According to DFT (r2SCAN), AgCu$_{6}$La$_{4}$S$_{10}$ (P$\bar{1}$) has a computed energy gap of 0.00 eV.

According to DFT (r2SCAN), Cu3Au5 (Cmmm) has a computed energy gap of 0.00 eV.

At the hybrid DFT (HSE06) level, C$_{4}$H$_{8}$F$_{4}$O$_{2}$Te (C2/c) shows a computed energy gap of 5.29 eV.

At the hybrid DFT (HSE06) level, C$_{20}$H$_{18}$S$_{2}$ (Cmc2$_{1}$) shows a computed energy gap of 4.18 eV.

According to hybrid DFT (HSE06), As$_{4}$Cu$_{6}$S$_{12}$Zn$_{3}$ (P1) has a computed energy gap of 1.73 eV.

At the hybrid DFT (HSE06) level, C$_{16}$H$_{10}$N$_{4}$ (P$\bar{1}$) shows a computed energy gap of 2.53 eV.

At the hybrid DFT (HSE06) level, Nd$_{2}$Se$_{5}$Zr (Pnma) (remark: 4f levels left out) shows a computed energy gap of 1.40 eV.

According to hybrid DFT (HSE06), AgF$_{6}$RbTi (P312) has a computed energy gap of 4.66 eV.

According to hybrid DFT (HSE06), C11H9Cl2NO2 (P-1) has a computed energy gap of 3.85 eV.

At the r2SCAN+rVV10 level, AuBa$_{3}$Bi$_{3}$ (Imm2) shows a computed energy gap of 0.00 eV.

According to hybrid DFT (HSE06), C$_{12}$H$_{11}$N$_{3}$ (P2$_{1}$) has a computed energy gap of 3.25 eV.

At the DFT (r2SCAN) level, AlPt$_{2}$SbTi$_{2}$ (I$\bar{4}$2d) shows a computed energy gap of 0.95 eV.

According to hybrid DFT (HSE06), As$_{3}$CsNa (Fmmm) has a computed energy gap of 0.00 eV.

At the hybrid DFT (HSE06) level, N$_{4}$Na$_{2}$O$_{12}$Pd (P2$_{1}$/c) shows a computed energy gap of 3.93 eV.

At the GW (G₀W₀@r2SCAN) level, half-Heusler BiCoHf (F$\bar{4}$3m) shows a computed energy gap of 1.25 eV.

According to DFT (r2SCAN), Ge$_{4}$IrRu$_{3}$Y$_{2}$ (P$\bar{4}$m2) has a computed energy gap of 0.00 eV.

At the hybrid DFT (HSE06) level, Cl$_{15}$MnZr$_{6}$ (Im$\bar{3}$m) shows a computed energy gap of 0.52 eV.

According to r2SCAN+U, MnO$_{6}$TaW (P4$_{2}$nm) has a computed energy gap of 1.72 eV.

According to hybrid DFT (HSE06), Ca2MnAl2Si3O13 (P21/m) has a computed energy gap of 1.47 eV.

According to hybrid DFT (HSE06), C$_{26}$H$_{18}$I$_{2}$N$_{2}$Pd (P$\bar{1}$) has a computed energy gap of 2.55 eV.

At the hybrid DFT (HSE06) level, AgBr$_{6}$KTl (C2) shows a computed energy gap of 1.15 eV.

According to GW (G₀W₀@r2SCAN), BiLaO$_{4}$ (I4$_{1}$/a) has a computed energy gap of 2.94 eV.

According to hybrid DFT (HSE06), calcium tantalum oxynitride (P2$_{1}$/c) has a computed energy gap of 2.41 eV. Experimentally, CaTaO2N (alloy, Pnma) has a band gap of 2.48 eV (diffuse reflectance).

According to hybrid DFT (HSE06), AuLaTe$_{2}$ (P$\bar{4}$2$_{1}$m) has a computed energy gap of 0.96 eV.

According to hybrid DFT (HSE06), B$_{2}$CaS$_{4}$ (Pbcn) has a computed energy gap of 3.02 eV.

According to r2SCAN+U, CaCdMnF6 (P42nm) has a computed energy gap of 2.88 eV.

According to DFT (r2SCAN), CrMn$_{3}$Se$_{6}$ (R3) has a computed energy gap of 0.00 eV.

At the DFT (r2SCAN) level, manganese aluminum germanide (Amm2) shows a computed energy gap of 0.00 eV. In the lab, MnAlGe (P4/nmm) shows a band gap of 0 eV (metallic, no gap).

According to hybrid DFT (HSE06), MgO$_{8}$V$_{3}$Zn$_{2}$ (C2/m) has a computed energy gap of 1.81 eV.

According to hybrid DFT (HSE06), Au$_{2}$BaSe$_{4}$V (I222) has a computed energy gap of 0.47 eV.

According to hybrid DFT (HSE06), Ag$_{3}$SbSe$_{4}$ (I$\bar{4}$2m) has a computed energy gap of 0.51 eV.

According to DFT (r2SCAN), H$_{4}$LiNaNi (I4mm) has a computed energy gap of 0.00 eV.